Calculated properties

formula & space group & case & measured & theory & remark & result \\
\hline
AlBP2 & R3m & -0.5% biaxial strain in the (11-20) plane & - & MACE-MPA-0 (machine-learned potential) & - & energy relative to the unstrained structure 0.429 meV/atom; average in-plane normal stress (+ tensile, − compressive) -0.845 GPa \\
Ni3Si & Pm-3m, cubic & +1.6% uniaxial deformation along [111] & - & GFN1-xTB (tight binding) & - & atomic volume 13 Å3/atom \\
FeP2 & Pnnm, orthorhombic & constrained to the RuP2 lattice & - & DFT (PBE) & doubtful: the gap is so narrow that the bands may be inverted & m_h* (harmonic average over directions) 2.386 m₀ \\
AlB2-type TaB2 & - & - & - & DFT (PBEsol) & - & product of resistivity and electron mean free path in the ab plane 5.795 10⁻¹⁶ Ω m²; ρλ along the c-axis 5.609 10⁻¹⁶ Ω m² \\
RhAgCu2 & P3m1 & - & - & DFT (r2SCAN) & - & product of resistivity and electron mean free path in the ab plane 6.549 10⁻¹⁶ Ω m²; ρλ along the c-axis 12.79 10⁻¹⁶ Ω m² \\
6H-SiC & - & -1.5% uniaxial deformation along [0001] & unstrained SiC (cubic, F-43m): smallest direct gap = 6.0 eV (300 K) & PBE0@PBE & - & calculated E_g^dir 4.809 eV \\
HfTi3H8 & I4/mmm, tetragonal & - & - & TPSS & doubtful: it includes the strain energy of another functional's geometry & ΔH_mix relative to TiH2 (I4/mmm) and HfH2 (I4/mmm) 2.548 meV/atom \\
InScN2 & P3m1, trigonal & - & - & PET-MAD-S 1.6 (machine-learned potential) & - & c44 53.82 GPa; Poisson's ratio (Hill) 0.340; speed of sound (longitudinal, polycrystalline) 6.122 km/s; isotropic aggregate V_S 3.013 km/s; Debye temperature from elastic wave velocities 408.7 K \\
rock-salt RbI & - & - & shear modulus = 5.03 GPa, Young's modulus = 13 GPa (polycrystal, 298 K), C11 = 25.4 GPa (rock-salt), C12 = 3.776 GPa (300 K), C44 = 2.81 GPa (rock salt, single crystal), Poisson's ratio = 0.304 (rock salt, 295 K, Hill average of measured single-crystal constants, ultrasonic pulse) & DFT-LDA & - & Voigt–Reuss–Hill shear modulus 6.23 GPa; isotropic Young's modulus in the Voigt–Reuss–Hill (VRH) scheme 16.36 GPa; c11 37.59 GPa; c12 3.17 GPa; c44 2.64 GPa; Poisson's ratio (Hill) 0.314 \\
InSb-I & - & - & band gap = 0.17 eV (zincblende, 300 K) & r2SCAN+D3(BJ) & - & calculated electronic band gap 0.2 eV \\
antifluorite Li2S & - & - & - & GW (G0W0 from PBEsol) & - & calculated electronic band gap 4.9 eV \\
D022 TaNi3 & - & - & - & PET-OMat-S (machine-learned potential) & - & Voigt–Reuss–Hill shear modulus 90.28 GPa; isotropic Young's modulus in the Voigt–Reuss–Hill (VRH) scheme 238.8 GPa; c11 300.6 GPa; c12 201.8 GPa; c13 176.4 GPa; c33 310.8 GPa \\